Simulation summary

NbWTe2Se2, two-dimensional structure / r²SCAN (remark: doubtful: it includes the strain energy of another functional's geometry) / ΔE_mix vs. isostructural 2D NbWSe4 and 2D NbWTe4: 15.89 meV atom⁻¹
orthorhombic germanium monosulfide / rev-vdW-DF2 / a-axis length: 10.56 Å / b-axis length: 3.685 Å / c-axis lattice parameter: 4.278 Å / density ρ: 4.176 g/cm³ / mean NN distance: 2.461 Å / average spacing between adjacent layers: 5.282 Å; vs expt.: a = 10.47, b = 3.64, c = 4.3 Å (295 K, on the paper's own axes), density = 4.24 g/cm³ (orthorhombic)
Au (gold), (111) surface, 7.1 Å film / SevenNet-l3i5 (machine-learned potential) / surface formation energy: 0.75 J/m^2; vs expt.: Au (Fm-3m): mean surface energy = 1.4 J/m² (solid-vapor)
Al5GaSe3S3, sheet / RPBE / computed E_gap: 2.11 eV
monoclinic zirconium dioxide [P2_1/c], (001) surface, 5.3 Å film / PBE / surface formation energy: 1.04 J/m^2; vs expt.: ZrO2 (monoclinic, P21/c): mean surface energy = 3.4 J/m² (surface enthalpy, anhydrous surface, averaged over facets, calorimetry on nanoparticles)
Hf3TiC2N2 [P4mm], v_C[0] defect (next to 5 Hf and 1 Ti), 32-atom cell, from the pure elements / PET-OMAD-S (machine-learned potential) / defect formation enthalpy ΔH_f: 1.87 eV
Fe8CoNi7 [P2/m], Cu_Ni defect (site 4 of 5), 7.14% Cu / PBEsol / a-axis length: 4.303 Å / b-axis length: 4.953 Å / c-axis lattice parameter: 8.218 Å / mean distance between the dopant and its 12 nearest neighbours: 2.490 Å / ΔV/V (per-atom volumes): 0.382 %
GaAl2PAs2 [P3m1], (11-20) surface, 7.9 Å film / HSE06@PBE / computed E_gap: 1.80 eV
NiAl [R-3m], (10-10) surface, 4.7 Å film / PBEsol / surface formation energy: 1.71 J/m^2
Ga2AlPAs2 [P3m1], Sn_As defect (next to 4 Ga), 1 in 8 / PBE (remark: doubtful: the moment doesn't fit the electron count, so bands are partly filled on this k-mesh) / M_tot per cell: 0.555 Bohr magnetons / highest spin magnetic moment among all atomic sites: 0.065 Bohr magnetons
Cd5ZnS2Se4 [P3m1], neutral Zn interstitial, 36-atom cell, from the pure elements / PBE (remark: doubtful: it includes the strain energy of another functional's geometry) / defect formation enthalpy ΔH_f: 1.86 eV
HfTi3N4 [R-3m], v_Ti[0] defect (site 2 of 2), 32-atom cell / PBEsol / density of states within about 0.4 eV of the Fermi energy: 0.367 states/eV per atom